{"formula": "AuIn5Te8", "sg": "P-42m", "xc": "HSE", "theoretical band gap E_g [eV]": 0.94, "experimental value": "AuIn5Te8 (alloy, P-42c): band gap 0.77 eV (UV-vis absorption)"}
{"formula": "monoclinic K₃Bi₂ScS₆", "sg": "#12", "xc": "r²SCAN + SOC", "band gap E_g including spin-orbit coupling (r2SCAN) [eV]": 1.74}
{"formula": "TlAgCu2F8", "sg": "I422", "xc": "r²SCAN+U", "average Bader charge of Tl [e]": 2.00, "average Bader charge of Ag [e]": 0.85, "average Bader charge of Cu [e]": 1.42, "average Bader charge of F [e]": -0.71}
{"formula": "CoFeSe2", "sg": "P-4m2", "xc": "HSE", "theoretical band gap E_g [eV]": 1.60}
{"formula": "rhombohedral SrMg₃(CO₃)₄", "sg": "#155", "xc": "r²SCAN", "energy offset between the first and second valence bands [eV]": 0.41}
{"formula": "cubic ZrTi₃N₄", "sg": "#221", "xc": "r²SCAN", "formation energy from the elements [eV/atom]": -1.87}
{"formula": "rhombohedral K₂Ca(TeO₃)₂", "sg": "#166", "xc": "r²SCAN", "modulus of the calcium nuclear quadrupole coupling e²Qq/h [MHz]": 1.74, "highest zero-field quadrupole resonance frequency of the Ca nuclei [MHz]": 0.373, "EFG tensor eigenvalue V_zz for Te [×10²¹ V/m²]": -38.5, "EFG asymmetry parameter η at the Te site": 0.00, "EFG tensor eigenvalue V_zz for O [×10²¹ V/m²]": 10.3, "EFG asymmetry parameter η at the O site": 0.17}
{"formula": "VPt6Ag", "sg": "P4/mmm", "xc": "r²SCAN", "V 3d orbital occupancy per atom": 3.7, "barycentre of the filled part of the V 3d band referenced to the Fermi energy [eV]": -2.47, "Pt 5d orbital occupancy per atom": 8.9, "barycentre of the filled part of the Pt 5d band referenced to the Fermi energy [eV]": -3.51, "Ag 4d orbital occupancy per atom": 9.8, "barycentre of the filled part of the Ag 4d band referenced to the Fermi energy [eV]": -4.39}